Calculated properties

[PET-OMat-S (machine-learned potential)] SrCoNi4 (P-6m2): Hill shear modulus = 46.54 GPa, E_VRH = 122.1 GPa, c11 = 148.0 GPa, c12 = 77.89 GPa, c13 = 79.47 GPa, c33 = 217.9 GPa
[GGA-PBEsol] LiInSi (F-43m): Hill shear modulus = 42.94 GPa, E_VRH = 102.4 GPa, c11 = 104.1 GPa, c12 = 31.16 GPa, c44 = 47.88 GPa, VRH Poisson's ratio = 0.192
[SevenNet-l3i5 (machine-learned potential)] NbP (I41md): Hill shear modulus = 100.5 GPa, E_VRH = 257.0 GPa, c11 = 325.9 GPa, c12 = 173.2 GPa, c13 = 128.8 GPa, c33 = 253.0 GPa [experiment: C11 350 GPa (tetragonal non-centrosymmetric, single crystal, 77 K, ultrasound pulse-echo), C33 280 GPa (tetragonal, 1.8 K, ultrasound pulse-echo with density)]
[rVV10] C26H8Cl2F14N2O4 (P-1): Hill shear modulus = 4.18 GPa, E_VRH = 11.39 GPa, VRH Poisson's ratio = 0.362